First-principles data

tetragonal Al<sub>2</sub>S<sub>2</sub>Te [No. 109] by GGA-PBEsol => formation energy -0.86 eV per atom
cubic vanadium carbide by LDA => density of states at the Fermi level 0.538 states/eV per atom, mean Fermi velocity 4.846 10⁵ m/s
rhombohedral Co<sub>3</sub>Pd<sub>2</sub> [No. 166], -0.8% (001) biaxial strain by MEAM (force field) => energy relative to the unstrained cell 1.765 meV/atom, mean in-plane stress, positive in tension -2.840 GPa
cubic Ge<sub>3</sub>N<sub>4</sub> (germanium nitride) [No. 220] by WC (remark: doubtful: it includes the strain energy of another functional's geometry) => formation energy -0.10 eV per atom [experiment: Ge3N4 (phase not stated): formation enthalpy -61.9 kJ/mol (298 K)]
tetragonal Ba<sub>2</sub>O<sub>6</sub>TiZr [No. 123], uniaxial strain ε = +4.5% along [001] by PET-OMat-S+D3(BJ) (machine-learned potential) => volume 14.2 Å³ per atom
rhombohedral Al<sub>5</sub>As<sub>2</sub>P<sub>3</sub> [No. 160] by PET-OMat-S (machine-learned potential) => elastic constant C44 38.32 GPa
tetragonal C<sub>2</sub>TaZr [No. 123] by GGA-PBE => density of states within about 0.2 eV of the Fermi level 0.290 states/eV per atom, mean Fermi velocity 7.466 10⁵ m/s, shear modulus (Hill average) 201.2 GPa, Young's modulus (Hill average) 484.2 GPa, elastic constant C11 520.9 GPa, elastic constant C12 178.6 GPa
TiO2 [P3221], -0.8% uniaxial strain along [1-100] by r²SCAN => mean electron effective mass 1.21 electron masses [experiment: unstrained TiO2 (anatase, I41/amd): electron mass 1 m_e (approximate)]
CaCd$_2$AsBi [P3m1] by PET-OMAD-S (machine-learned potential) (remark: without LO-TO splitting) => highest zone-center phonon frequency 163 cm⁻¹
monoclinic C<sub>3</sub>Ge<sub>3</sub>Si<sub>4</sub>Sn<sub>2</sub> [No. 8] by GGA-PBEsol => volume 16.9 Å³ per atom
δ-AlHO<sub>2</sub> [No. 31] by PBE+D3(BJ) => formation energy -2.36 eV per atom [experiment: AlHO2 (boehmite, Cmcm): formation enthalpy -990.4 kJ/mol (298.15 K)]
tetragonal KMgP [No. 129] by GGA-PBEsol => density 2.137 g/cm³, mean distance to the nearest neighbour 2.875 Å, lattice constant a 4.419 Å, lattice constant c 7.509 Å, mean distance from the P site to its 4 nearest neighbours 2.624 Å [experiment: a = 4.446, c = 7.544 Å]
tetragonal GaInN<sub>2</sub> [No. 115], uniaxial strain ε = +3% along [001] by HSE06@PBE => calculated band gap 1.25 eV [experiment: In0.5Ga0.5N (alloy, wurtzite, P63mc): band gap 1.75 eV (film, 295 K, optical absorption)]
trigonal CdS<sub>4</sub>Se<sub>2</sub>Zn<sub>5</sub> [No. 156], uniaxial strain ε = +0.8% along [1-100] by HSE06@PBE => calculated band gap 2.24 eV
orthorhombic CrO<sub>8</sub>V<sub>3</sub> [No. 65], +1.5% (001) biaxial strain by GGA-PBEsol => volume 9.7 Å³ per atom
Al3PAsSb [Cm], +4.5% biaxial strain in the (001) plane by GGA-PBE => energy relative to the unstrained cell 34.76 meV/atom, mean in-plane stress, positive in tension 4.783 GPa
monoclinic BaEuNi<sub>4</sub>P<sub>4</sub> [No. 12], +1.2% (100) biaxial strain by PET-OMat-S (machine-learned potential) => volume 17.3 Å³ per atom
monoclinic Cl<sub>6</sub>LuY [No. 5], +1% uniaxial deformation along [100], cell otherwise fixed by PBE0 => calculated smallest direct gap 6.961 eV
ScPb2NbO6 [P4/mmm], on the lattice of LuPb2NbO6 by GGA-PBE => calculated band gap 1.44 eV [experiment: unstrained ScPb2NbO6 (alloy, Pm-3m): band gap 3.2 eV (optical absorption edge)]
TlAlSSe [R3m], +2.25% biaxial strain in the (0001) plane, other dimensions held by GGA-PBEsol (remark: without LO-TO splitting) => highest zone-center phonon frequency 344 cm⁻¹
monoclinic K<sub>6</sub>NbO<sub>16</sub>Ta [No. 5] by GGA-PBE => volume 16.0 Å³ per atom
orthorhombic MoReTe<sub>8</sub>W<sub>2</sub> [No. 25] by r²SCAN+rVV10 => formation energy -0.08 eV per atom
Ru11Co [Pmm2] by SevenNet-0 (machine-learned potential) => lowest optical phonon at the zone centre (negative if imaginary) -95.67 cm⁻¹
monoclinic MnO<sub>20</sub>Ti<sub>9</sub> [No. 12] by r²SCAN => net magnetic moment 0.10 μB per atom
hexagonal gadolinium oxide by GGA-PBEsol => hole mass (harmonic mean over directions) 1.004 m_e, largest spin moment on one atom 6.778 μB
hexagonal GeMnNi [No. 194], -1% (0001) biaxial strain by GGA-PBE => lattice constant a 4.044 Å, lattice constant c 5.287 Å, density 8.261 g/cm³, mean distance to the nearest neighbour 2.438 Å, shortest distance from Ge to its first shell of neighbours 2.335 Å, longest distance from Ge to its first shell of neighbours 2.683 Å [experiment: unstrained GeMnNi (Ni2In type, P63/mmc): a = 4.066, c = 5.392 Å]
cubic MoC (molybdenum monocarbide) [No. 216] by LDA+SOC => volume 12.3 Å³ per atom
rhombohedral Li<sub>8</sub>SnO<sub>6</sub> (octalithium stannate) [No. 148], +1% (10-10) biaxial strain by GGA-PBEsol => calculated band gap 3.89 eV
cubic LiZnP (lithium zinc phosphide) [No. 216] by LDA => shear modulus (Hill average) 59.07 GPa, Young's modulus (Hill average) 141.0 GPa, elastic constant C11 144.6 GPa, elastic constant C12 42.57 GPa, elastic constant C44 65.14 GPa
orthorhombic CdCuGa [No. 47], -1.5% (001) biaxial strain by GGA-PBEsol => density of states within about 0.2 eV of the Fermi level 0.302 states/eV per atom, mean Fermi velocity 10.59 10⁵ m/s, energy relative to the unstrained cell 7.326 meV/atom
orthorhombic BiHf<sub>2</sub>KO<sub>6</sub> [No. 38], at 15 GPa by r²SCAN => hole mass (harmonic mean over directions) 1.644 m_e
Li5BiO [F-43m], at 2 GPa by GGA-PBEsol => lattice constant a 7.626 Å, density 3.889 g/cm³, mean distance to the nearest neighbour 2.100 Å, shortest distance from Li to its first shell of neighbours 1.675 Å, longest distance from Li to its first shell of neighbours 3.302 Å, change in volume -7.046 %